Calculated properties

Task: estimate the r²SCAN result for CrAl (#227) (under biaxial strain of +3% in the (110) plane).
Answer: volume per atom 14 Å³ per atom

Q: What does PBEsol give for KIn2TiCl6 (#146) (-3% [1-100] uniaxial strain)?
A: The volume per atom is 29 Å³ per atom.

Task: estimate the HSE06 result for tetragonal yttrium orthoniobate (#88) (under an applied pressure of 8 GPa).
Answer: volume per atom 12 Å³ per atom
In experiments on YNbO4 (C2/c) at ambient pressure, the volume is 12.22 Å³/atom (diffraction).

Q: What does SevenNet-l3i5 (machine-learned potential) give for CdTiTeO6 (#149)?
A: The volume per atom is 13 Å³ per atom.

Task: estimate the PET-MAD-S 1.6 (machine-learned potential) result for Sr2Pd3O5 (Cmmm) (at 15 GPa).
Answer: volume per atom 12 Å³ per atom

Task: estimate the HSE06 result for Cd5ZnS2Te4 (Cm).
Answer: volume per atom 31 Å³ per atom

Q: What does MACE-MPA-0 (machine-learned potential) give for Lu3Al7 (Cmmm)?
A: The volume per atom is 20 Å³ per atom.

Q: What does r²SCAN give for Pb5SnTe6 (#12)?
A: The volume per atom is 34 Å³ per atom.

Task: estimate the r2SCAN+D3(BJ) result for Zr2Br5Cl (Amm2).
Answer: volume per atom 30 Å³ per atom

Task: estimate the PBEsol result for MgHgTe2 (#31) (-0.75% [010] uniaxial strain).
Answer: volume per atom 34 Å³ per atom

Task: estimate the PBEsol result for bismuth orthoniobate (#15).
Answer: volume per atom 13 Å³ per atom
Experiment gives BiNbO4 (P-1) a volume of 13.55 Å³/atom (diffraction).

Q: What does PET-OMat-S (machine-learned potential) give for PtNiCu2Al6 (#156) (under biaxial strain of +0.5% in the (0001) plane)?
A: The volume per atom is 15 Å³ per atom.